First-principles data

| formula | symmetry | case | theory | remark | result | experimental value |
|---|---|---|---|---|---|---|
| Ga5P4Sb | Cm | (010) surface, 3.9 Å film | HSE06 | - | mean nearest-neighbour (NN) spacing 2.323 Å; film thickness measured between the outermost atomic centers 3.350 Å; smallest interatomic separation 2.286 Å | - |
| Na3Ca3AlP4 | P63mc | neutral P interstitial, 44-atom cell, from the pure elements | PBEsol | - | defect formation enthalpy ΔHf 1.19 eV | - |
| NaBeP(11-20) surface | P-6m2 | 14.6-Å-thick slab | PBEsol | - | ionisation energy 4.02 eV | - |
| ordered Sn0.1Ge0.1Si0.8 | Cm | - | PBEsol | doubtful: the gap is so narrow that the bands may be crossed or inverted | calculated bandgap energy 0.14 eV | - |
| RhPd12Ag3 | P4/mmm | neutral vacancy on the Pd sublattice (site 2 of 5), 32-atom supercell | r2SCAN | doubtful | DOS within ~0.4 eV of EF 0.971 states/eV per atom; net spin magnetic moment per cell 8.895 μ_B | - |
| scandium(III) telluride (Sc2Te3) | R-3c | (0001)-oriented surface, 9.9-Å-thick slab | r2SCAN | - | ionisation energy 5.77 eV | - |
| ordered Mg0.5Cd0.5Te | Pmn2_1 | - | HSE06 | - | V/N 34.6 Å³/atom | - |
| zirconium silicate (ZrSiO4) | Pmn2_1 | - | PBEsol | - | G_Hill 52.23 GPa; aggregate Young's modulus Y (VRH) 125.1 GPa; polycrystalline Poisson's ratio ν (Hill average) 0.197; longitudinal sound velocity vl (polycrystalline) 5.463 km/s; transverse sound velocity vt of the polycrystalline aggregate 3.354 km/s; Debye temperature from elastic constants 496.7 K | ZrSiO4 (phase not stated): Poisson's ratio 0.25 (298 K); ZrSiO4 (zircon (metamict)): transverse speed of sound 4.086 km/s (298 K, metamict, radiation-damaged; Hill average, ultrasonic pulse); ZrSiO4 (zircon, I41/amd): shear modulus 98.5 GPa (293 K, resonant ultrasound spectroscopy), Young's modulus 206 GPa; ZrSiO4 (zircon, metamict): longitudinal speed of sound 8.308 km/s (single crystal, 298 K, metamict (radiation-damaged), Hill average from single-crystal elastic constants, ultrasonic pulse), Debye temperature 607.5 K (single crystal, 298 K, from elastic constants, metamict (radiation-damaged), another sample, Hill average, ultrasonic pulse) |
| RuAsP | P2/m | Sb substituting for As, 1 in 8 | PET-OMat-S (machine-learned potential) | - | substitution energy 0.84 eV | - |
| TaW3Mo8(001) surface | Immm | 14.2-Å-thick slab | r2SCAN | - | vacuum work function 3.92 eV | - |
| AgIn6Au5Sn3 | P1 | Ga substituting for In (site 1 of 6), 1 in 12 | HSEsol | - | DOS within ~0.4 eV of EF 0.288 states/eV per atom | - |
| Mg2TiGa | P4/mmm | Mo incorporated on the Ti sublattice, substitution level 1/8 | PBEsol | - | substitution energy 0.92 eV | - |
| Y3ZnGa2(10-10) surface | P-3m1 | 12.9-Å-thick slab | r2SCAN | - | DOS within ~0.2 eV of EF 0.656 states/eV per atom | - |
| niobium gallium carbide MAX phase | P6_3/mmc | Ge incorporated on the Ga sublattice, substitution level 1/8 | PBEsol | - | DOS within ~0.4 eV of EF 0.409 states/eV per atom | - |
| Cu3AgZn2Si2S8 | C2 | - | r2SCAN | - | V/N 18.6 Å³/atom | - |
| BaIn2Ir4Sn4 | I-42m | - | r²SCAN+rVV10+SOC | - | calculated energy of the lowest unoccupied state relative to the highest occupied state 0.036 eV | - |
| TaMn3 | P3m1 | - | r2SCAN | not the ground state; doubtful | lattice constant a 4.886 Å; unit-cell parameter c 7.777 Å | - |
| MoVS4 | C2/m | sheet, 1 layer | optB88-vdW | doubtful: it includes the strain energy of another functional's geometry | E_f -1.01 eV/atom | - |
| Cd4S3Se | Pmn21 | Pb substituting for Cd (site 1 of 3), 1 in 16 | PBEsol | - | substitution energy 0.80 eV | - |
| IrZn8(100) surface | I4/mmm | 16.3-Å-thick slab | r2SCAN | - | surface energy per unit area 1.01 J m⁻² | - |
| CdInGaO4 | Cm | H incorporated on the O sublattice (next to 2 Cd, 1 Ga and 1 In), substitution level 1/16 | HSE06 | doubtful: it includes the strain energy of another functional's geometry | substitution energy 3.54 eV | - |
| K2LiAs | Cmcm | neutral vacancy on the K sublattice, 32-atom supercell | r²SCAN+D4 | doubtful: the moment doesn't fit the electron count, so bands are partly filled on this k-mesh | net spin magnetic moment per cell 0.750 μ_B; maximum spin magnetic moment on a single atom 0.212 μ_B | - |
| YSO | Cmce | neutral Cu in an interstitial position, vs. pure elements, 36 atoms/cell | LDA | doubtful: it includes the strain energy of another functional's geometry | defect formation enthalpy ΔHf 2.83 eV | - |
| NaLa2TlSe3S | Pm | - | PET-OMat-S (machine-learned potential) | - | transverse sound velocity vt of the polycrystalline aggregate 1.859 km/s; Debye temperature from elastic constants 197.1 K | - |